DFT results

According to PBEsol, RbLuF4 (R-3m, No. 166) has a formation enthalpy of -3.73 eV/atom.
At the LDA level, rhombohedral graphite (carbon) (R-3m, No. 166) (ε_biax = -1% in the (0001) plane) shows a volume of 8.2 Å^3/atom. In the lab, unstrained C (R-3m) shows a volume of 8.74 Å³/atom (diffraction).
At the PBE+D3(BJ) level, Be3MgO4 (I-42m) shows a volume of 7.9 Å^3/atom.
According to LDA, WMoO6 (P21/m, No. 11) (remark: doubtful: it includes the strain energy of another functional's geometry) has a formation enthalpy of -2.33 eV/atom.